DFT-r2SCAN predicts that AgCu5Pt4 (#47) has a computed band gap of 0.00 eV.
DFT-r2SCAN gives Ti3BBi (#63) a mean Bader basin volume (Ti) of 12.0 Å³, a mean Bader basin volume (B) of 16.6 Å³ and a mean Bader basin volume (Bi) of 30.9 Å³.
DFT-r2SCAN gives Sn3ZnLa4 (#25) a resistivity times mean free path along worst axis of 467 ×10⁻¹⁶ Ω m².
DFT-r2SCAN gives In2NbHf (#123) a resistivity times mean free path along worst axis of 16.3 ×10⁻¹⁶ Ω m².
DFT-r2SCAN gives Zn7NiLa2 (#115) an interband ε2 (0.5 eV) of 94, an interband ε2 (0.75 eV) of 56, an interband ε2 (1 eV) of 38, an interband ε2 (1.25 eV) of 28, an interband ε2 (1.5 eV) of 19 and an interband ε2 (2 eV) of 14.
r²SCAN+rVV10 predicts that C6H6Cl2FeN2S2 (#15) has a volume of 12.3 Å³ per atom. When it is measured, the volume is 12.97 Å³/atom (diffraction).
DFT-r2SCAN predicts that Pd6TiSr (#123) has a permittivity at 633 nm (ε1) of -5.6 and a permittivity at 633 nm (ε2) of 31.
r²SCAN+rVV10 predicts that Ag4SiTe5 (#79) has a mean Bader basin volume (Ag) of 20.0 Å³, a mean Bader basin volume (Si) of 15.3 Å³ and a mean Bader basin volume (Te) of 29.9 Å³.